According to DFT (r2SCAN), cubic Al2LaCa (Fm-3m) has a crystallographic density Dx of 3.63 g/cm3, an E_compound − E_competing phases of 107 meV/atom, a cohesive energy of 3.60 eV/atom and a total DOS at the Fermi energy of 0.65 per eV per atom. According to DFT (PBE), boron oxide-II has a V/N of 7.7 Å³ per atom. In the lab, B2O3 (P3121) shows a volume of 9.05 Å³/atom (diffraction). At the r2SCAN+U fit to orders level, monoclinic Fe2OF3 (P21) shows a magnon bandwidth from energy mapping of 88 meV, a Weiss temperature θ from a fit to spin-configuration energies of -561 K, a magnon speed from a fit to the energies of magnetic configurations of 12.4 km s⁻¹ and a mean-field Néel temperature T_N from energy mapping of 707 K. At the DFT (PBE) level, orthorhombic ZnRhCe (Pnma) shows a net magnetic moment μ of 0.00 μ_B/atom. At the r2SCAN+rVV10 level, monoclinic Hg2BiTlS4 (P2/c) shows a V/N of 25.8 Å³ per atom. At the hybrid DFT (HSE06) level, monoclinic AuLu8Li7O16 (Pm) shows a heat of formation of -2.90 eV/atom. According to DFT (r2SCAN), Ba2GdTaO6 (I4/m) has a −ΔE_rxn for CO2 uptake of 1.78 eV per molecule and a relative mass taken up as CO2 in the first step of 7.2 %. At the DFT (PBE) level, KLiAlF5 (C2/c) shows a V/N of 13.5 Å³ per atom. At the r2SCAN+rVV10 level, rhombohedral sodium stannate trihydrate (R-3) shows a crystallographic density Dx of 3.19 g/cm3, an E_compound − E_competing phases of 9 meV/atom and a cohesive energy of 3.91 eV/atom. As measured, it has a density of 3 g/cm³ (hexagonal, single crystal). According to DFT (PBE), cubic manganese disulfide (Pa-3) has a V/N of 14.0 Å³ per atom. According to DFT (r2SCAN), trigonal LuLi2KO3 (P3m1) has a net magnetic moment μ of 0.00 μ_B/atom. At the hybrid DFT (HSE06) level, rhombohedral HgBaS2 (R-3m) shows a calculated minimum direct band gap of 3.98 eV.